First-principles data

Q: What does PBEsol give for a (101) thin film of Nb2Cu (approximately 8 Å thick)?
A: The lattice constant a is 5.033 Å, the lattice constant b is 5.033 Å, the mean distance to the nearest neighbour is 2.553 Å and the height between the outermost atoms is 5.995 Å.

Q: What does r2SCAN give for Co4Cu in R-3m?
A: The volume is 11 Å³ per atom.

Q: What does r2SCAN give for a neutral Co-on-Ni antisite in MoCoNi2 in I4/mmm (36-atom cell)?
A: The density of states within about 0.4 eV of the Fermi level is 1.102 states/eV per atom.

Task: estimate the HSE03 result for a neutral S-on-Se antisite (site 2 of 7) in Ti2Pt2SSe7 in P3m1 (36-atom cell) (remark: doubtful: the average over energy may be far from the value at the Fermi level itself, and can even change the other way).
Answer: density of states within about 0.4 eV of the Fermi level 0.216 states/eV per atom

Task: estimate the PBEsol result for ZrZnGa2 in #123.
Answer: elastic constant C33 227.2 GPa, elastic constant C44 74.74 GPa, Poisson's ratio (Hill average) 0.230, longitudinal speed of sound in a polycrystal 5.359 km/s, transverse speed of sound in a polycrystal 3.175 km/s and elastic Debye temperature 413.7 K

Q: What does PBEsol give for La2PtGa(100) in #11 (17.1 Å thick)?
A: The density of states within about 0.2 eV of the Fermi level is 1.058 states/eV per atom.

Q: What does OFR2 give for gold substituting for silver (site 2 of 4) in Ag4HgGe2S7 in #9 (substitution level 1/8) (remark: doubtful: it includes the strain energy of another functional's geometry)?
A: The substitution energy is 0.3 eV.

Q: What does PBEsol give for silicon substituting for phosphorus in Ag2CuPS4 in #82 (substitution level 1/4)?
A: The substitution energy is -0.9 eV.

Q: What does HSE06 give for a neutral vacant titanium site (next to 2 Ge, 8 Si and 4 Ti) in Ti3VGeSi7 in #3 (pure-element reservoirs, 36-atom supercell) (remark: doubtful: it includes the strain energy of another functional's geometry)?
A: The formation energy is 4.2 eV.

Q: What does MS-PBEl give for indium substituting for magnesium (next to 2 Ag, 6 Au and 6 Mg) in Mg3Au2Ag2 in #12 (substitution level 1/12)?
A: The density of states within about 0.4 eV of the Fermi level is 0.271 states/eV per atom.

Task: estimate the PBEsol result for Pt substituting for Cu (site 3 of 3) in Y2Cu4SnGe3 in C222 (1 in 12).
Answer: lattice constant a 5.771 Å, lattice constant b 5.760 Å, lattice constant c 10.47 Å, mean distance from the doped site to its 5 nearest neighbours 2.584 Å and change in volume per atom 0.919 %

Task: estimate the PBEsol result for LaHS2(110) in #11 (10.1 Å thick).
Answer: electron affinity 1.7 eV

Task: estimate the PBEsol+DMFT result for NaRuPb2O6 in #14.
Answer: largest lasting moment of a d shell in the paramagnet 1.041 μB and largest instantaneous moment of a d shell 1.852 μB

Task: estimate the r²SCAN-L result for ordered Hf0.75Zr0.25C in #123 (remark: doubtful: it includes the strain energy of another functional's geometry).
Answer: formation energy -1.1 eV per atom

Task: estimate the r2SCAN result for Al4AsSb3 in I-42m.
Answer: density 4.101 g/cm³, mean distance to the nearest neighbour 2.558 Å, lattice constant a 6.057 Å, lattice constant c 12.10 Å and mean distance from Al to its 4 nearest neighbours 2.624 Å

Q: What does PBEsol give for BaSr3O8 in Immm?
A: The volume is 14 Å³ per atom.

Q: What does LDA give for fluorine substituting for oxygen in FeC6N6H8O2 in #12 (substitution level 1/4)?
A: The net spin moment of the cell is 7.001 μB and the largest spin moment on one atom is 3.320 μB.

Task: estimate the r2SCAN result for phosphorus substituting for sulfur (site 2 of 3) in a sheet of ordered SnS1.5Te0.5 (substitution level 1/18).
Answer: substitution energy 1.8 eV

Q: What does rVV10 give for Be substituting for Te in InSiTe3 in P-31m (1 in 18)?
A: The substitution energy is 2.3 eV.

Q: What does r²SCAN+D3(BJ) give for a 2D sheet of InSbSSe2 in #156 (layer number N = 1)?
A: The mean distance to the nearest neighbour is 2.731 Å, the height between the outermost atoms is 6.375 Å and the lattice constant a is 3.948 Å.

Task: estimate the r2SCAN result for zirconium substituting for hafnium in HfTi4C2N3 in #107 (substitution level 1/5) (remark: doubtful).
Answer: substitution energy 0.2 eV

Task: estimate the LDA result for Ru5Ir4(100) in #139 (4.0 Å thick).
Answer: density of states within about 0.2 eV of the Fermi level 1.204 states/eV per atom

Q: What does r²SCAN+SOC give for a neutral vacant silver site in SrAg2BiF8 in #2 (36-atom simulation cell) (remark: doubtful: the average over energy may be far from the value at the Fermi level itself, and can even change the other way)?
A: The density of states within about 0.4 eV of the Fermi level is 0.406 states/eV per atom.

Q: What does PBEsol give for chromium substituting for zinc in LiNbO3-type zinc metatitanate (substitution level 1/8) (remark: doubtful: the cell isn't fully relaxed)?
A: The substitution energy is -0.1 eV.

Task: estimate the r2SCAN result for a 2D sheet of InGaSe3 in #12 (layer number N = 1).
Answer: electron affinity 4.8 eV

Q: What does SevenNet-0 (machine-learned potential) give for SrLaPd2As2 in #164?
A: The shear modulus (Hill average) is 21.21 GPa, the Young's modulus (Hill average) is 57.77 GPa, the elastic constant C11 is 123.3 GPa, the elastic constant C12 is 81.08 GPa, the elastic constant C13 is 46.01 GPa and the elastic constant C33 is 74.52 GPa.

Q: What does r2SCAN give for Ca3Zn2Ge4(010) in #12 (6.3 Å thick)?
A: The work function is 3.7 eV.

Task: estimate the TASK result for the (010) surface of PbHfO3 in P21/m (5.1 Å film).
Answer: calculated smallest direct gap 4.642 eV
Measurements on bulk PbHfO3 (perovskite, Pbam) find a band gap of 3.4 eV (optical measurement).

Task: estimate the r2SCAN result for a neutral Zn vacancy (next to 2 Pd and 8 Zn) in ZrPdZn11 in P-1 (26-atom cell, from the pure elements).
Answer: formation energy 1.0 eV

Q: What does optB88-vdW give for copper substituting for zinc (next to 4 Se) in Hg4Zn2Se3Te3 in #156 (substitution level 1/6) (remark: doubtful: it includes the strain energy of another functional's geometry)?
A: The substitution energy is 1.5 eV.

Task: estimate the WC result for Ta3Ge2 in #127 (remark: doubtful: it includes the strain energy of another functional's geometry).
Answer: formation energy -0.3 eV per atom

Task: estimate the DSH result for zirconium substituting for tin in strontium orthostannate in #138 (substitution level 1/4).
Answer: calculated widest gap near the Fermi level 6.388 eV and calculated gap between filled and empty levels 6.388 eV
Experiment gives undoped Sr2SnO4 (Cmce) an optical gap of 4.6 eV (roughly, at an unstated temperature, by optical absorption).